Within DFT (LDA), ZrTe3 in #129 (remark: doubtful) is found to have a near-Fermi-level density of states (DOS, window half-width ≈ 0.2 eV) of 0.687 states/eV per atom.
KTlO in #12 (+1.6% uniaxial strain along [100], other dimensions held) was studied in DFT-r2SCAN, where its calculated band gap E_g equals 1.49 eV.
Within r2SCAN-L, Co4Pt3Ni in #71 is found to have a near-Fermi-level density of states (DOS, window half-width ≈ 0.2 eV) of 0.892 states/eV per atom, a spin polarisation near the Fermi level of -67.71 % and a maximum local spin moment of 1.928 Bohr magnetons.
Within BLYP, Ca2IrGaO6 in #12 (+1.5% biaxial strain in the (010) plane) is found to have a magnetization M of 0.18 Bohr magnetons per atom.
Within DFT-HSE06, Ni2V2O7 in #15 (remark: not the ground state) is found to have a CBM effective mass of 1.93 m0.
Within GLLB-SC, Cs3TaSe4 in #121 (at 1.5 GPa) is found to have a CBM effective mass of 1.17 m0.
Within vdW-DF-C09, AsO2 in #53 (at 1.5 GPa) (remark: doubtful: it relaxed to a cell whose proportions differ from the given one's by over 8%) is found to have a mean atomic volume of 13.4 Å3/atom. In the lab, AsO2 (Pnma) at ambient pressure shows a volume of 13.63 Å³/atom (diffraction).
Within vdW-DF, LiGaSnSe4 in I-4 is found to have a CBM effective mass of 0.26 m0.
Within DFT-HSE06, BaSrH2Br4 in #1 (P1 order with 58% unlike pairs) is found to have a calculated band gap E_g of 5.75 eV.
Fe3Se in #63 was studied in HISS, where its calculated band gap E_g equals 0.00 eV.
Within r2SCAN+rVV10, Pb2As2S3Po2 in #164 is found to have an isotropic shear modulus μ (Hill approximation) of 23.27 GPa, an E_VRH of 59.42 GPa, a c11 of 93.60 GPa, a c12 of 29.22 GPa and a c13 of 28.83 GPa.
Within DFT-HSE06, K2AgCoCl6 in #164 is found to have a calculated direct gap E_g,dir of 2.484 eV.
Within DFT-r2SCAN, V2Ta3W2C7 in #160 is found to have a near-Fermi-level density of states (DOS, window half-width ≈ 0.4 eV) of 0.448 states/eV per atom.
gamma-Ni (+0.75% uniaxial strain along [111]) was studied in MACE-MPA-0 (machine-learned potential), where its mean atomic volume equals 11.0 Å3/atom. Measurements on unstrained Ni (Fm-3m) find a volume of 10.94 Å³/atom (diffraction).
Within PET-OMAD-S (machine-learned potential), chalcopyrite MgSiN2 (+1.2% biaxial strain in the (001) plane) is found to have a strain-induced change in total energy of 1.550 meV atom⁻¹ and an average in-plane stress (tensile positive) of 1.857 GPa.
MnTiF6 in #2 (-1% biaxial strain in the (010) plane) was studied in DFT-HSE06, where its maximum local spin moment equals 4.424 Bohr magnetons.
Within DFT-PBEsol, K5AgO2Po in P4/mmm is found to have a mean atomic volume of 29.9 Å3/atom.
Ni3Pt9Al4 in #38 was studied in DFT-PBEsol, where its mean atomic volume equals 13.7 Å3/atom.
Ca3Co2O6 in R-3c was studied in MACE-MPA-0 (machine-learned potential), where its mean atomic volume equals 11.7 Å3/atom.
Ge3Si4C3 in #160 was studied in DFT-PBEsol, where its ΔE_f equals 0.37 eV/atom.
Within MS-PBEl, VWS3Se in #156 (at 4 GPa) is found to have a near-Fermi-level density of states (DOS, window half-width ≈ 0.4 eV) of 0.190 states/eV per atom, a spin polarisation near the Fermi level of -46.82 % and a maximum local spin moment of 0.916 Bohr magnetons.
Within DFT-HSE06, Mg2CdZnO4 in #156 (+1.2% biaxial strain in the (0001) plane) is found to have a calculated direct gap E_g,dir of 2.252 eV and a hole effective mass (harmonic mean over directions) of 1.206 m0.
Within mBJ, SnSi2O6 in C222 is found to have a CBM effective mass of 0.84 m0.
CsCd4Bi3 in #123 (-1.2% uniaxial strain along [110]) was studied in DFT-r2SCAN, where its lattice constant a equals 4.833 angstrom, its unit-cell edge length c equals 11.73 angstrom, its density ρ equals 7.334 g cm⁻³, its average nearest-neighbour interatomic distance equals 3.115 angstrom, its shortest Cd nearest-neighbour distance equals 2.963 angstrom and its longest Cd bond length in the first coordination shell equals 3.872 angstrom.